First-principles data

We ran optB88-vdW on K2ZnSiH8 (space group P3m1) (remark: doubtful) and found that its directionally averaged hole effective mass (harmonic mean) is 2.018 m_e. When Ge$_{2}$InSbTe$_{5}$ (space group P$\bar{3}$m1, no. 164) (ordered P$\bar{3}$m1 structure with 0% unlike-atom pairs) is calculated with PBEsol, the D(E) averaged from about 0.4 eV below to about 0.4 eV above E$_{F}$ is 0.234 states/eV per atom. We ran PBEsol on PdCrO$_{2}$ (space group C2/m, no. 12) and found that its D(E) averaged from about 0.4 eV below to about 0.4 eV above E$_{F}$ is 0.323 states/eV per atom and its maximum spin magnetic moment on a single atom is 2.533 Bohr magnetons. Experiment gives PdCrO2 (R-3m) an ordered moment of 2.2 μB (for Cr, at 2 K, by neutron diffraction, on a single crystal). We ran PBE on Sc$_{2}$InAl$_{2}$N$_{5}$ (space group R$\bar{3}$m, no. 166) (strained +4.5% in shear between [11$\bar{2}$0] and [1$\bar{1}$00]) and found that its E(ε) − E(0) is 9.481 meV per atom and its shearing stress is 6.360 GPa. We ran PBE on Ni (space group Fm-3m) and found that its unit-cell edge length a is 3.518 Å, its density ρ is 8.950 g/cm³, its average nearest-neighbor distance is 2.488 Å, its shortest center-to-vertex distance in the Ni coordination polyhedron is 2.488 Å and its distance from nickel to the furthest atom in its first coordination sphere is 2.488 Å. Experimentally, Ni (Fm-3m) has a = 3.524 Å (fcc) and a density of 8.9 g/cm³ (cubic, 293 K). We ran PBE on BaNbAsO$_{6}$ (space group P312, no. 149) and found that its electron effective mass m* is 0.68 m_e. We ran PBEsol on Pb2SnSSe2 (space group Immm) (-0.75% uniaxial strain along [100]) and found that its calculated E$_{gap}$ is 0.0 eV. When MgZrRuIn (space group F$\bar{4}$3m, no. 216) is calculated with LDA, the D(E) averaged from about 0.2 eV below to about 0.2 eV above E$_{F}$ is 0.681 states/eV per atom and the average v$_{F}$ is 3.947 10⁵ m/s. When ordered Mg$_{0.75}$Zn$_{0.25}$O (space group P$\bar{6}$m2, no. 187) is calculated with MACE-MPA-0 (machine-learned potential), the volume is 11 Å3/atom. When lithium-intercalated graphite (LiC$_{6}$) is calculated with GFN1-xTB (tight binding), the D(E) averaged from about 0.2 eV below to about 0.2 eV above E$_{F}$ is 0.190 states/eV per atom. We ran PET-OMAD-S+D3(BJ) (machine-learned potential) on defect chalcopyrite cadmium gallium telluride (space group I$\bar{4}$, no. 82) (-2% equibiaxial strain in (100)) and found that its volume is 29 Å3/atom. In the lab, unstrained CdGa2Te4 (I-4) shows a volume of 31.32 Å³/atom (diffraction). When ordered AlSe$_{0.5}$S$_{0.5}$ (space group Cm, no. 8) is calculated with PET-OMat-S+D3(BJ) (machine-learned potential) (remark: without LO-TO splitting), the maximum zone-center phonon frequency (no LO-TO splitting) is 477 cm-1. When B2 potassium iodide (+1.6% equibiaxial strain in (110)) is calculated with PBEsol (remark: without LO-TO splitting), the maximum zone-center phonon frequency (no LO-TO splitting) is 79 cm-1. When KI (Fm-3m) is measured, the highest zone-centre phonon is 101 cm⁻¹ (film, far-infrared transmission). We ran PBEsol on ordered CdS$_{0.5}$Se$_{0.5}$ (space group P3m1, no. 156) (+2.25% equibiaxial strain in (11$\bar{2}$0)) and found that its electron effective mass m* is 0.07 m_e. When β-GaAlO$_{3}$ (space group C2/m, no. 12) (+3.6% biaxial strain in (010), no Poisson relaxation) is calculated with PBE (remark: without LO-TO splitting), the maximum zone-center phonon frequency (no LO-TO splitting) is 718 cm-1. We ran r2SCAN on Ba$_{4}$SrMn$_{5}$O$_{15}$ (space group P4/mmm, no. 123) and found that its magnetization M is 0.7 μ_B/atom.